Calculated properties

Sr2SnB6S12 (R-3)
functional: DFT-r2SCAN
calculated band gap: 1.93 eV

MgZnO2 (I41/amd, tetragonal)
functional: DFT-HSE06
calculated band gap: 3.76 eV
lab value: Mg0.5Zn0.5O (alloy): band gap 4.5 eV (film)

Hg2Zn2(SO4)3 (Cmcm, orthorhombic)
functional: DFT-HSE06
calculated band gap: 3.85 eV

Rb2W4O13 (P2, monoclinic)
functional: DFT-HSE06
calculated band gap: 3.30 eV

Na32PdO15 (P4/mmm, tetragonal)
functional: DFT-r2SCAN
calculated band gap: 1.31 eV

Y5Ru2 (C2/c, monoclinic)
functional: DFT-r2SCAN
calculated band gap: 0.00 eV

Ba2YNbO6 (Fm-3m, cubic)
functional: r2SCAN+rVV10
calculated band gap: 3.54 eV
lab value: band gap 3.8 eV (powder, diffuse reflectance)

NaZnVO4 (Pc, monoclinic)
functional: GW (G0W0@r2SCAN)
calculated band gap: 5.92 eV

In3CrO6 (P1, triclinic)
functional: r2SCAN+U
calculated band gap: 1.38 eV

Re2Pt (Pnma, orthorhombic)
functional: DFT-r2SCAN
calculated band gap: 0.00 eV

BaCu2SnS4 (P3121, trigonal)
functional: DFT-HSE06
calculated band gap: 1.61 eV
lab value: band gap 1.88 eV (UV-vis diffuse reflectance)

CaCl2 (Pbcn, orthorhombic)
functional: DFT-HSE06
calculated band gap: 7.17 eV
lab value: CaCl2 (Pnnm): band gap 10.5 eV (single crystal, XPS and quantum yield)

RbCu4S3 (P4/mmm, tetragonal)
functional: DFT-r2SCAN
calculated band gap: 0.00 eV

AsSBr (Ama2, orthorhombic)
functional: HSE06+D3
calculated band gap: 2.57 eV
lab value: AsSBr (phase not stated): band gap 2.5 eV (temperature dependence of conductivity)

Cd2OBr2 (P3m1, trigonal)
functional: DFT-HSE06
calculated band gap: 1.71 eV

Rb2OTe (P31m)
functional: DFT-r2SCAN
calculated band gap: 2.83 eV

wurtzite ZnTe (P63mc, hexagonal)
functional: GW (G0W0@r2SCAN)
calculated band gap: 2.55 eV
lab value: ZnTe (P63mc): band gap 2.3 eV (nanostructure, micro-photoluminescence of single nanowires at room temperature)

PbCl2-type ThO2
functional: DFT-HSE06
calculated band gap: 5.04 eV
lab value: ThO2 (fluorite, Fm-3m): band gap 6.0 eV

Tl2CuScCl6 (Fm-3m, cubic)
functional: DFT-HSE06
calculated band gap: 3.50 eV

KGe2SiP3 (Pmc21, orthorhombic)
functional: r2SCAN+rVV10
calculated band gap: 1.79 eV

KNaSe (P4/nmm)
functional: r2SCAN+rVV10
calculated band gap: 2.68 eV

NaBeAs (P63/mmc, hexagonal)
functional: DFT-HSE06
calculated band gap: 2.00 eV

KAg2Sn2 (I4/mmm, tetragonal)
functional: DFT-PBEsol
calculated band gap: 0.00 eV

Cs2AgGeBr4Cl2 (I4/mmm, tetragonal)
functional: r2SCAN+rVV10
calculated band gap: 0.00 eV